Calculated properties

Compound & Symmetry & System & Method & Result & observed \\
\hline
V₈Rh & I4/mmm & neutral v_V (next to 8 V), 27 atoms/cell & r²SCAN & average displacement of first-nearest-neighbor atoms away from the defect site -0.089 Å; maximum change in position of a host atom 0.092 Å & - \\
K₂MnGeF₆(101̄0) surface & R3̄ & film 3.5 angstroms in thickness & r²SCAN & magnetic moment per atom 0.50 μB/atom & - \\
Al₂Se₃(110) surface & Imm2 & film 18.1 angstroms in thickness & PBEsol & surface energy γ 0.45 J/m² & - \\
TbZrSb & I4/mmm & - & PBEsol & average DOS within approximately ±0.2 eV of the Fermi level 3.211 states/eV per atom; spin polarization near the Fermi level -74.91 %; maximum spin magnetic moment on a single atom 5.958 μB & ordered moment 5.6 μB (powder, for Tb, 2 K, neutron diffraction) \\
TiSi(010) surface & Cmcm & film 4.7 angstroms in thickness & r²SCAN & mean nearest-neighbour (NN) spacing 2.514 Å; slab thickness between the outermost nuclei 2.178 Å; shortest interatomic distance 2.514 Å & - \\
6H-ZnS & - & As_Zn (site 2 of 3), substituted fraction x = 1/24 & MS-PBEl & total spin moment per cell 1 μB; maximum spin magnetic moment on a single atom 0.331 μB & - \\
Cu7Zn2 & P-62m & - & GAM & average DOS within approximately ±0.2 eV of the Fermi level 0.275 states/eV per atom & - \\
VIr3 & P63/mmc & (0001) surface, 6.5 Å film & MACE-MPA-0 (machine-learned potential) & surface energy γ 2.49 J/m² & - \\